Calculated properties

formula & space group & system & experimental value & method & remark & result \\
\hline
MoW$_{3}$Ge$_{2}$Si$_{6}$ & C2/m & biaxially strained by -1% in the (100) plane & - & r2SCAN & - & lattice parameter along the a axis 8.556 Å; lattice constant b 3.207 Å; lattice parameter c 12.41 Å; ρ$_{calc}$ 9.782 g/cm³; mean NN distance 2.591 Å; d$_{min}$(Si–first shell) 2.580 Å \\
LuScSi2O7 & C2 & +3.6% biaxial strain in the (100) plane & - & PBE & doubtful & reciprocal of the direction-averaged inverse hole effective mass 3.494 m₀ \\
nickel monoxide & R$\bar{3}$m & - & - & rSCAN & - & net spin moment 0.00 Bohr magnetons per atom \\
4H-zinc(II) sulfide & - & +1.5% shear deformation between [11$\bar{2}$0] and [1$\bar{1}$00] & unstrained ZnS (phase not stated): electronic permittivity = 5.07 (300 K) & PBEsol & - & minimum optical phonon frequency ω$_{min}$ at the Γ point (imaginary modes negative) 54.95 cm⁻¹; average high-frequency dielectric constant 6.062 \\
kyanite (Al2SiO5) & P-1 & at 1.5 GPa & Al2SiO5 (P-1): a = 7.126, b = 7.852, c = 5.572 Å (single crystal, single-crystal X-ray diffraction, on the paper's own axes); Al2SiO5 (kyanite, P-1) at ambient pressure: density = 3.6 g/cm³ (from specific gravity) & r2SCAN & - & lattice parameter along the a axis 5.553 Å; lattice constant b 7.104 Å; lattice parameter c 7.832 Å; ρ$_{calc}$ 3.699 g/cm³; mean NN distance 1.715 Å; d$_{min}$(Si–first shell) 1.621 Å \\
Re4S5Se3 & Pm & - & - & optB88-vdW & - & volume per atom 19.3 Å³/atom \\
TaGaCGe & P3m1 & biaxially strained by -2% in the (0001) plane & - & PBE & - & density of states N(E) averaged over approximately E$_{F}$ ± 0.2 eV 0.407 states/eV per atom; strain energy per atom 9.759 meV per atom; average in-plane normal stress (+ tensile, − compressive) -4.413 GPa \\
ZrGa$_{2}$BaO$_{6}$ & P4/mmm & - & - & PBEsol & - & m$_{e}$* 0.61 m₀ \\